First-principles data

monazite-type CeVO4 (space group P21/c) / r2SCAN+U / average volume per atom 13.6 Å³ per atom; vs lab value: volume 13.61 Å³/atom (diffraction)
orthorhombic TbRe₄Ge₂ (space group Cmmm, #65) / anisotropic Eliashberg theory in r2SCAN / Tc within anisotropic Migdal-Eliashberg theory at the r2SCAN level 6.6 K
(331) cubic Rb₂GeBr₆ surface (space group Fm-3m, #225) / r2SCAN+rVV10 / γ_surf 0.20 J m⁻²
tetragonal TaWB₂ (space group I-4m2, #119) / r2SCAN meta-GGA / ΔHf -0.62 eV atom⁻¹
α-Ni₂SiO₄ / r2SCAN+U / highest magnetic moment on any atom 1.72 Bohr magnetons / magnetic polarization J 0.00 T / energy of the lowest non-ferromagnetic order relative to the ferromagnetic state -4 meV per magnetic atom; vs lab value: ordered moment 2.03 μB (for Ni, 2 K, neutron powder diffraction)
BaNi2Ge2 (space group I4/mmm) / r2SCAN meta-GGA / majority-minus-minority spin polarisation of the current 0.00 % / smallest principal plasma frequency 3.21 eV / ωp (maximum over directions) 5.11 eV / ρ × λ 13.8 10⁻¹⁶ Ω m² / product of bulk resistivity and mean free path along the most favourable axis 10.8 10⁻¹⁶ Ω m² / ρλ along the worst axis 30.5 10⁻¹⁶ Ω m²
monoclinic CsMnGaF₇ (space group C2, #5) / r2SCANh / ΔHf -2.99 eV atom⁻¹
NaPb2IO6 (space group Pa-3) / r2SCAN meta-GGA / bulk modulus B 56 GPa
trigonal LaGeAsO₆ (space group P312, #149), temperature: 300 / r2SCAN meta-GGA / phonon thermal conductivity κph in the direction where it is highest, from the Boltzmann equation with r2SCAN at room temperature 11.30 W/m·K / isotopically pure average lattice thermal conductivity at room temperature (r2SCAN, BTE) 10.16 W/m·K / four-phonon scattering rate of heat-carrying phonons normalized to their total rate at room temperature (Boltzmann equation, r2SCAN functional) 4.0 % / thermal-conductivity-weighted median phonon mean free path at room temperature from r2SCAN BTE calculations 22.9 nm / lattice thermal conductivity along the a axis at room temperature from the Boltzmann transport equation with r2SCAN 11.30 W/m·K / phonon thermal conductivity along b at room temperature from r²SCAN Boltzmann transport calculations 11.30 W/m·K
hexagonal Zr₃Ta₂CuSn₃ (space group P6₃/mcm, #193) / r2SCAN meta-GGA / computed band gap 0.00 eV
(10-10) trigonal VMo₂ surface (space group P-3m1, #164) / r2SCAN meta-GGA / γ_surf 3.24 J m⁻²
ZrW2N4 (space group Pbcn) / r2SCAN meta-GGA / average volume per atom 11.4 Å³ per atom
orthorhombic MnAlAsSe (space group Pmm2, #25) / HSE06 hybrid DFT / computed smallest valence-to-conduction band separation at the same k-point 2.27 eV
Cu2HgTiSe4 (space group P-42m) / r2SCAN meta-GGA / average volume per atom 25.1 Å³ per atom
monoclinic Cu₁₃Mg₆Co₃RhSb₃O₂₆ (space group C2, #5) / r2SCAN+U / ΔHf -1.51 eV atom⁻¹
tetragonal KGaTe₂ (space group I4/mcm, #140) / r2SCAN+rVV10 (remark: without LO-TO splitting) / maximum zone-center phonon frequency (no LO-TO splitting) 229 cm⁻¹